When 6H-carborundum is calculated with HSE06, the calculated max. energy gap near E_F is 2.966 eV and the calculated E_gap (HOMO-LUMO) is 2.966 eV. Experimentally, SiC (P63mc) has a band gap of 3.0 eV (6H, UV-Vis-NIR transmission).
When the point defect Cdᵢ⁰ in cadmium(II) selenide in Cmc2₁, #36 ((112̄0)-oriented, in-plane biaxial strain of -0.8%, supercell size 32 atoms) is calculated with HSE06@PBE (remark: doubtful), the calculated max. energy gap near E_F is 0.848 eV. Measurements on CdSe (phase not stated) find a band gap of 1.7 eV (n-type electrode).